Computed values

Experiment gives undoped MgO (rock-salt, Fm-3m) a band gap of 7.8 eV (approximate). At the DFT-r2SCAN level, a V_O^{×} center in wurtzite magnesium oxide [P6_3mc] (36-atom host supercell) shows a calculated widest band gap in the vicinity of the Fermi level of 2.621 eV and a calculated energy separation between the highest filled and lowest empty states of 2.621 eV.
Measurements on Al2O3 (phase not stated) find an electron affinity of 1.92 eV. At the DFT-PBE level, theta-alumina(001) (22.0 Å thick) shows an electron affinity (EA) of 3.72 eV.
At the DFT-PBE level, vanadium substituting for Cr in rhombohedral NaCrSe2 [R-3m] (1-in-7 replacement) shows a length of lattice vector a of 3.778 Å, a lattice constant c of 20.52 Å, a ⟨dNN⟩ (dopant site, 6-fold coordination) of 2.594 Å and a relative change in volume per atom of 0.183 %.
According to SCAN, Br substituting for Te in LiSbTe2 [P-421m] (1 in 16) has a calculated energy separation between the highest filled and lowest empty states of 0.000 eV.
According to DFT-PBEsol, a sheet of Sn3PbS2Se2 (remark: doubtful) has an ionization energy of 4.45 eV.
At the DFT-PBE level, monoclinic Mg2Zn3S5 [Cm] shows a calculated widest band gap in the vicinity of the Fermi level of 2.387 eV and a calculated energy separation between the highest filled and lowest empty states of 2.387 eV.
In the lab, ZrNCl (R-3m) shows a smallest direct gap of 3.4 eV (at an unstated temperature, by optical absorption). According to LDA (VWN), β-zirconium nitride chloride has a calculated smallest valence-to-conduction band gap at the same k-point of 2.067 eV.
At the DFT-PBE level, tetragonal stannous fluoride(001) [P4_12_12] (8.5 Å thick) shows an E_surf of 0.03 J m-2.
At the DFT-PBE level, a C_i^{×} center in trigonal Nb6CN2 [P-3m1] (36-atom host supercell) shows a D(E) averaged from about 0.4 eV below to about 0.4 eV above EF of 0.419 states/eV per atom.
At the PET-OMat-S (machine-learned potential) level, cubic Al3GaSb4 [P-43m] shows a Hill-averaged shear modulus GH of 28.99 GPa, an E_VRH of 72.56 GPa, an E_mix (ref. GaSb and AlSb, both F-43m) of 1.684 meV per atom, a Hill-averaged Poisson ratio of 0.252, an estimated Vickers hardness (empirical correlation) of 4.378 GPa and a polycrystalline longitudinal sound velocity of 4.463 km/s.
At the DFT-r2SCAN level, a V_Si^{×} center (site 5 of 7) in monoclinic SnSi7C8 [Cm] (32-atom host supercell) shows an average nearest-neighbor outward relaxation at the defect site of 0.273 Å and a largest displacement of a host atom of 0.337 Å.
According to PET-MAD-S 1.6+D3(BJ) (machine-learned potential), InGaSe2 [R3m] has a bulk elastic modulus of 31 GPa.